SCAN predicts that SrLi$_2$GeSe$_4$ (I-42m) (under 2 GPa) has a hole mass (harmonic mean over directions) of 0.605 m_e. BLYP gives NbSi$_2$O$_6$ (P-31m) a calculated band gap of 0.0 eV. r2SCAN+rVV10 predicts that TlAuSe (P4/nmm) has an energy of formation of -0.1 eV/atom. rVV10 predicts that C$_4$H$_{10}$O (P1) (under 6 GPa) has a lattice constant a of 4.683 Å, a lattice constant b of 4.984 Å, a lattice constant c of 8.097 Å, a density of 1.381 g/cm³, a mean distance to the nearest neighbour of 1.083 Å and a shortest distance from C to its first shell of neighbours of 1.091 Å. When C4H10O (P1) is measured, a = 5.101, b = 5.531, c = 9.032 Å (110 K, powder X-ray diffraction, on the paper's own axes). PBEsol gives ScGe3O6H3 (R3m) a mean electron mass of 0.80 m_e. PET-OMAD-S (machine-learned potential) gives HgCd$_3$Se$_4$ (R3m) a volume of 28 Å³/atom. MACE-MPA-0 (machine-learned potential) predicts that PtCo$_6$Rh (P4/mmm) ((100) biaxial strain, ε$_∥$ = -4.5%, ε$_⊥$ = 0) has an energy relative to the unstrained cell of 84.80 meV/atom and a mean in-plane stress, positive in tension of -28.90 GPa. PBEsol predicts that Ti$_2$SiN (R-3m) has an energy of formation of -1.3 eV/atom. LDA predicts that YZn2O6 (#162) (at the lattice parameters of YMn2O6) has a calculated band gap of 0.0 eV. WC predicts that AlIn$_4$N$_5$ (Cm) (remark: doubtful: it includes the strain energy of another functional's geometry) has an energy of formation of -0.4 eV/atom. rev-vdW-DF2 gives GeSSe (P6$_3$mc) (remark: without LO-TO splitting) a top optical phonon of 341 cm-1. PBEsol predicts that Al$_2$Ga$_3$V$_3$ (Pmmm) has a volume of 14 Å³/atom. SevenNet-0 (machine-learned potential) predicts that Ag$_5$V (P2/m) has a shear modulus (Hill average) of 24.14 GPa, a Young's modulus (Hill average) of 66.95 GPa, a Poisson's ratio (Hill average) of 0.386, a longitudinal speed of sound in a polycrystal of 3.728 km/s, a transverse speed of sound in a polycrystal of 1.604 km/s and an elastic Debye temperature of 208.2 K. PET-OMat-S (machine-learned potential) gives IrCoNi2Al4 (Fmmm) a transverse speed of sound in a polycrystal of 2.814 km/s and an elastic Debye temperature of 405.6 K. PET-OMat-S (machine-learned potential) predicts that Ti3Co3IrAl (C2221) has a volume of 14 Å³/atom. r²SCAN gives Hf4Pd2AgAu5 (I4mm) (I4mm order with 50% unlike pairs) a density of states within about 0.4 eV of the Fermi level of 0.292 states/eV per atom and an energy relative to the I4mm order with 40% unlike pairs of -3.307 meV/atom.